Simulation summary

compound, symmetry, case, functional, remark, result, measured
SrRuTeO6, "P312, No. 149", biaxially strained by -0.75% in the (0001) plane, r2SCAN meta-GGA, -, net magnetization 0.22 μ_B/atom, -
Ti2Co3NiSiGe3, "P1, No. 1", "+2% uniaxial deformation along [100], cell otherwise fixed", HSE06 hybrid DFT, -, theoretical energy band gap 0.00 eV, -
TiAl2, "I4_1/amd, No. 141", biaxially strained by +3% in the (001) plane, DFT-LDA, -, "near-Fermi-level density of states (DOS, window half-width ≈ 0.4 eV) 0.485 states/eV per atom", -
cubic Laves phase NbCo2, -, -2.4% axial strain in the [111] direction, DFT-LDA, -, theoretical energy band gap 0.00 eV, "unstrained NbCo2 (MgCu2 type, Fd-3m): band gap = 0 eV (a metal, no gap)"
Co6VSi4, "P-6m2, No. 187", fixed Co6ZrSi4 cell, DFT (PBEsol), -, average nearest-neighbor distance ⟨d_NN⟩ 2.273 angstrom; mean distance between the vanadium site and the 12 closest atoms 2.823 angstrom, -
NiCu4, I4/mmm, -, LAK, -, "near-Fermi-level density of states (DOS, window half-width ≈ 0.2 eV) 0.467 states/eV per atom", -
RhNiAl, P3m1, -, PET-OMat-S (machine-learned potential), -, lowest optical phonon frequency at Γ (imaginary shown as negative) 68.85 cm⁻¹, -
Fe4B3, "C2/c, No. 15", +4.5% [001]/[010] shear strain, DFT-LDA, -, net magnetization 0.94 μ_B/atom, -
ZnTeSe4, "P2/c, No. 13", -, HSE06 hybrid DFT, -, theoretical energy band gap 0.00 eV, -
Cd2HfTiO6, "R3, No. 146", -3% axial strain in the [0001] direction, HSE06 hybrid DFT, -, unit-cell edge length a 5.411 angstrom; c lattice constant 14.52 angstrom; density 7.402 g/cm3; average nearest-neighbor distance ⟨d_NN⟩ 2.012 angstrom; shortest Hf–X distance (X in the first shell) 2.016 angstrom; longest Hf bond length in the first coordination shell 2.141 angstrom, -
PbZnSbF, P4/nmm, -, HSE03, -, theoretical energy band gap 0.00 eV, -
Y2NiAl4Si2, "I4/mmm, No. 139", -, MACE-MPA-0 (machine-learned potential), without LO-TO splitting, highest phonon wavenumber at q = 0 (without LO–TO splitting) 333 cm⁻¹, -
Hg2MgTe3, "P-3m1, No. 164", -, LAK, -, average volume per atom 30.1 Å³ per atom, -
Sc2GeCl2, "R-3m, No. 166", -, rev-vdW-DF2, -, E_f -1.66 eV/atom, -
MgCdZn2O4, "Pm, No. 6", biaxially strained by +2% in the (010) plane, DFT (PBEsol), -, longest Mg bond length in the first coordination shell 2.019 angstrom; out-of-plane strain normal to (010) -2.170 %, -
ZrTi3V8N4, "I4mm, No. 107", -, r2SCAN meta-GGA, -, theoretical energy band gap 0.00 eV, -
B2 WMo, -, biaxially strained by +1% in the (001) plane, optB88-vdW, -, average volume per atom 16.1 Å³ per atom, -
Ti3TaC3, "Cmcm, No. 63", -, GFN1-xTB (tight binding), -, lowest optical phonon frequency at Γ (imaginary shown as negative) 129.6 cm⁻¹, -
Cu2CdGeS3Te, "Cm, No. 8", -, DFT-LDA, -, theoretical minimum direct band gap 0.149 eV, -
Ag8Si, "I4/mmm, No. 139", -, DFT (PBEsol), -, E_f 0.05 eV/atom, -
TiNiGe, "P4/nmm, No. 129", -, MACE-MPA-0 (machine-learned potential), without LO-TO splitting, highest phonon wavenumber at q = 0 (without LO–TO splitting) 274 cm⁻¹, -
Al2GaN2As, I4mm, -, r2SCAN meta-GGA, -, E_f -0.29 eV/atom, -
V8CrMo3, "C2/m, No. 12", -, HSE06 hybrid DFT, doubtful: it includes the strain energy of another functional's geometry, E_f 0.02 eV/atom, -
CuNi2IO6, "R3, No. 146", -, PET-OMat-S (machine-learned potential), -, lowest optical phonon frequency at Γ (imaginary shown as negative) 127.3 cm⁻¹, -
rutile VO2, "P4_2/mnm, No. 136", -, BEEF-vdW, -, "near-Fermi-level density of states (DOS, window half-width ≈ 0.2 eV) 0.538 states/eV per atom; spin polarization near the Fermi level 99.51 %; maximum local spin moment 1.074 Bohr magnetons", -
ZrTaSnS6, Cm, -, optB88-vdW, -, E_f -1.17 eV/atom, -
Zn2SSe, "R3m, No. 160", -, MACE-MPA-0 (machine-learned potential), -, ΔE relative to Cm -1.04 meV per atom, -
TiTe, "I4_1md, No. 109", -, r2SCAN meta-GGA, -, average volume per atom 21.2 Å³ per atom, TiTe (P63/mmc): volume = 20.34 Å³/atom (diffraction)
HfO2, Pca21, -, DFT (PBEsol), -, hole eff. mass (directional harmonic avg.) 2.032 m₀, -
Si2CO6, "C2, No. 5", "under biaxial strain of +1.5% in the (001) plane, other dimensions fixed", r2SCAN+D3(BJ), -, theoretical minimum direct band gap 7.170 eV, -
RbIn2TiCl6, "R3, No. 146", biaxially strained by -0.75% in the (0001) plane, DFT (PBEsol), -, unit-cell edge length a 7.442 angstrom; c lattice constant 19.01 angstrom; density 3.145 g/cm3; average nearest-neighbor distance ⟨d_NN⟩ 2.612 angstrom; shortest In–X distance (X in the first shell) 3.037 angstrom; longest In bond length in the first coordination shell 3.166 angstrom, -
In3Ga3Se4Te2, -, 2D sheet, DFT-LDA, doubtful: it includes the strain energy of another functional's geometry, E_f -0.37 eV/atom, -